Simulation summary

According to AM05, NbCo2B4 (Immm) has a DOS near E_F (about ±0.2 eV) of 0.303 states/eV per atom. At the OFR2 level, Nb2SiC (P63/mmc) (-1% biaxial strain in the (0001) plane) shows a DOS near E_F (about ±0.2 eV) of 0.349 states/eV per atom, an energy difference ΔE with respect to the unstrained lattice of 2.433 meV/atom and a mean in-plane stress (negative in compression) of -2.776 GPa. At the vdW-DF-cx level, AgRbCs2F6 (Fm-3m, no. 225) (remark: doubtful: a missing or small moment may come from starting with too little spin, or none) shows a DOS near E_F (about ±0.2 eV) of 0.983 states/eV per atom. At the HSE06+D3(BJ) level, elemental bromine (Immm, no. 71) shows a DOS near E_F (about ±0.2 eV) of 0.325 states/eV per atom and an average band velocity magnitude at E_F of 14.10 10⁵ m/s. At the HSE level, diiron silicide (P-3m1, no. 164) (+1.6% uniaxial strain along [0001]) shows a DOS near E_F (about ±0.2 eV) of 0.330 states/eV per atom, a spin polarisation near the Fermi level of -23.63 % and a maximum site-projected spin moment of 2.987 μ_B. According to BLYP, Al2Ag3Y (Cmmm, no. 65) has a DOS near E_F (about ±0.2 eV) of 0.407 states/eV per atom. According to r²SCAN, In2B3P2Sb3 (R3m, no. 160) has a DOS near E_F (about ±0.2 eV) of 0.214 states/eV per atom. At the v2-sregTM level, SnAg2Ni5 (I4/mmm, no. 139) shows a DOS near E_F (about ±0.2 eV) of 0.961 states/eV per atom. At the LDA level, silver antimony ditelluride (Cmmm, no. 65) shows a DOS near E_F (about ±0.2 eV) of 0.421 states/eV per atom. According to r2SCAN+D3(BJ), Ta2ZrS2Se4 (P3m1, no. 156) has a DOS near E_F (about ±0.2 eV) of 0.606 states/eV per atom. At the HSE level, Cd2PtY3 (P-3m1, no. 164) shows a DOS near E_F (about ±0.2 eV) of 0.458 states/eV per atom. According to HSEsol, Al5CuRh4 (P4/mmm, no. 123) (+2.4% biaxial strain in the (001) plane) (remark: doubtful) has a DOS near E_F (about ±0.2 eV) of 0.174 states/eV per atom. At the GGA-PBEsol level, TiVSi4 (F222, no. 22) (+3% biaxial strain in the (001) plane) shows a DOS near E_F (about ±0.2 eV) of 0.345 states/eV per atom, an energy difference ΔE with respect to the unstrained lattice of 24.82 meV/atom and a mean in-plane stress (negative in compression) of 9.342 GPa. According to LDA (VWN), PbHg4S5 (I4/mmm) has a DOS near E_F (about ±0.2 eV) of 0.358 states/eV per atom. According to r²SCAN, Ga4Mn (Im-3m, no. 229) (remark: not the ground state) has a DOS near E_F (about ±0.2 eV) of 0.282 states/eV per atom, a spin polarisation near the Fermi level of 68.16 %, a maximum site-projected spin moment of 1.146 μ_B and an orbital contribution to the magnetic moment of the most magnetic element of -0.005 μ_B. As measured, Ga4Mn (Im-3m) has an ordered moment of 0.8 μB (cubic PtHg4 type, for Mn, 1.5 K, neutron powder diffraction). According to LDA, SnMn3 (Pm-3m, no. 221) (remark: not the ground state) has a DOS near E_F (about ±0.2 eV) of 1.181 states/eV per atom, an average band velocity magnitude at E_F of 1.962 10⁵ m/s, a spin polarisation near the Fermi level of 54.12 % and a maximum site-projected spin moment of 1.634 μ_B. Experimentally, SnMn3 (P63/mmc) has an ordered moment of 3 μB (for Mn, by neutron diffraction). According to r²SCAN, TlPtBiO6 (P312) (-0.8% biaxial strain in the (10-10) plane) has a DOS near E_F (about ±0.2 eV) of 0.137 states/eV per atom, an energy difference ΔE with respect to the unstrained lattice of 1.223 meV/atom and a mean in-plane stress (negative in compression) of -1.569 GPa. According to HISS, ZrCoNi (Cmcm) has a DOS near E_F (about ±0.2 eV) of 0.446 states/eV per atom, a Voigt–Reuss–Hill shear modulus of 62.65 GPa, a polycrystalline Young's modulus (Hill) of 169.0 GPa, a Hill-averaged Poisson ratio of 0.348, a longitudinal sound speed in the polycrystalline material of 5.657 km s⁻¹ and a polycrystalline shear wave velocity of 2.728 km s⁻¹. At the LAK level, SrAu2Ga2 (Fddd) shows a DOS near E_F (about ±0.2 eV) of 0.444 states/eV per atom. At the HISS level, Mn3FeB3C (Pm) (+2.4% biaxial strain in the (001) plane, other dimensions held) shows a DOS near E_F (about ±0.2 eV) of 0.186 states/eV per atom, a spin polarisation near the Fermi level of -2.20 % and a maximum site-projected spin moment of 3.253 μ_B. At the r2SCAN+SOC level, Sn2PdPt3Y2 (P3m1, no. 156) (on the lattice of Y2Pt3PdGa2) shows a DOS near E_F (about ±0.2 eV) of 0.386 states/eV per atom. According to TM, NbHf3C2Si2 (P3m1, no. 156) (+1.5% uniaxial strain along [1-100]) has a DOS near E_F (about ±0.2 eV) of 0.449 states/eV per atom. According to GGA-PBEsol, AgAl2S4 (P-42m) (+1.5% biaxial strain in the (001) plane) has a DOS near E_F (about ±0.2 eV) of 0.614 states/eV per atom, an energy difference ΔE with respect to the unstrained lattice of 2.624 meV/atom and a mean in-plane stress (negative in compression) of 1.199 GPa. According to GGA-PBEsol, Cu4BaP2 (R-3m, no. 166) (-3% biaxial strain in the (0001) plane) has a DOS near E_F (about ±0.2 eV) of 0.322 states/eV per atom, an energy difference ΔE with respect to the unstrained lattice of 21.60 meV/atom and a mean in-plane stress (negative in compression) of -7.177 GPa. According to r²SCAN, Au4B (R-3m, no. 166) (-0.8% biaxial strain in the (0001) plane) has a DOS near E_F (about ±0.2 eV) of 0.326 states/eV per atom, an energy difference ΔE with respect to the unstrained lattice of 0.858 meV/atom and a mean in-plane stress (negative in compression) of -0.903 GPa. According to r²SCAN, Fe5ZrTi4 (P4/mmm, no. 123) (on the lattice of Hf4ZrFe5) (remark: doubtful) has a DOS near E_F (about ±0.2 eV) of 0.868 states/eV per atom, a spin polarisation near the Fermi level of -36.84 % and a maximum site-projected spin moment of 2.655 μ_B. According to vdW-DF-C09, AlZn3La (I4mm, no. 107) (at 2 GPa) has a DOS near E_F (about ±0.2 eV) of 0.440 states/eV per atom. At the HISS level, GaHg2PtGd4 (Pmmm, no. 47) (-2.25% uniaxial strain along [010]) shows a DOS near E_F (about ±0.2 eV) of 0.525 states/eV per atom, a spin polarisation near the Fermi level of 27.63 %, a maximum site-projected spin moment of 7.173 μ_B, an energy difference ΔE with respect to the unstrained lattice of 2.423 meV/atom and an axial stress under uniaxial loading (tensile positive) of -1.042 GPa. According to PBEsol+U, YGdP2 (R-3m, no. 166) (+2.4% biaxial strain in the (0001) plane) has a DOS near E_F (about ±0.2 eV) of 0.121 states/eV per atom, a spin polarisation near the Fermi level of 8.78 % and a maximum site-projected spin moment of 7.037 μ_B. At the r2SCAN+D3(BJ) level, indium monobismuthide (P4/nmm, no. 129) (-2.4% biaxial strain in the (100) plane) (remark: doubtful) shows a DOS near E_F (about ±0.2 eV) of 0.247 states/eV per atom and an average band velocity magnitude at E_F of 6.242 10⁵ m/s. According to v2-sregTM, InTi2N MAX phase has a DOS near E_F (about ±0.2 eV) of 0.550 states/eV per atom. At the HSE level, FeCo (Pmma, no. 51) (remark: not the ground state) shows a DOS near E_F (about ±0.2 eV) of 0.389 states/eV per atom, a spin polarisation near the Fermi level of -52.02 % and a maximum site-projected spin moment of 2.987 μ_B. As measured, FeCo (ordered CsCl type, Pm-3m) has an ordered moment of 3.05 μB (for Fe, approximate).